| formula | space group | case | functional | remark | result | experiment |
|---|---|---|---|---|---|---|
| Ir1 Ru2 Si4 Ti1 | Pm, monoclinic | - | DFT-LDA | - | calculated band gap 0.0 eV | - |
| aluminum nitride (AlN) | - | freestanding sheet, ε_biax = +1.6% in plane | PET-OMat-S (machine-learned potential) | - | energy relative to the unstrained cell 13.30 meV/atom; mean in-plane stress, positive in tension 3.019 N/m | - |
| Cd3 Hg2 S2 Se3 | Cm, monoclinic | same cell size and shape as Hg2Zn3S2Se3 | GGA-PBEsol | - | mean distance to the nearest neighbour 2.458 Å; mean distance from the Cd site to its 4 nearest neighbours 2.483 Å | - |
| Ga4SeS3 | - | sheet, +1.6% uniaxial strain in its plane, at right angles to a shortest lattice vector | r²SCAN | doubtful | hole mass (harmonic mean over directions) 2.457 m_e | - |
| Al1 C1 N2 Nb2 | I4mm, tetragonal | - | r²SCAN | - | density of states within about 0.2 eV of the Fermi level 0.267 states/eV per atom | - |
| Nb1 S3 Te1 W1 | P3m1, trigonal | - | rev-vdW-DF2 | - | density of states within about 0.2 eV of the Fermi level 0.471 states/eV per atom | - |
| technetium trioxide (TcO3) | Pm-3m, cubic | - | PET-MAD-S 1.6 (machine-learned potential) | - | lowest optical phonon at the zone centre (negative if imaginary) 278.4 cm⁻¹ | - |
| Ge2 Si1 Sn1 | R3m, rhombohedral | under biaxial strain of -1% in the (10-10) plane | GGA-PBEsol | - | volume 25 Å³ per atom | - |
| GaAl2 | P-3m1 | +1.2% biaxial strain in the (0001) plane | PET-OMat-S (machine-learned potential) | - | energy relative to the unstrained cell 0.979 meV/atom; mean in-plane stress, positive in tension 0.846 GPa | - |
| Ca1 O6 Sn2 Sr1 | Fm-3m, cubic | - | DFT-LDA | - | mean electron effective mass 0.21 electron masses | - |
| NaCl-type indium arsenide | - | - | PBE+rVV10L | - | density of states within about 0.2 eV of the Fermi level 0.591 states/eV per atom; mean Fermi velocity 8.072 10⁵ m/s; shear modulus (Hill average) 26.34 GPa; Young's modulus (Hill average) 69.68 GPa; elastic constant C11 140.0 GPa; elastic constant C12 28.25 GPa | InAs (F-43m): shear modulus 29.5 GPa (isotropic average of measured elastic constants), Young's modulus 74 GPa |
| face-centered cubic gold | - | - | rVV10 | - | volume 18 Å³ per atom | volume 16.88 Å³/atom (293 K, diffraction) |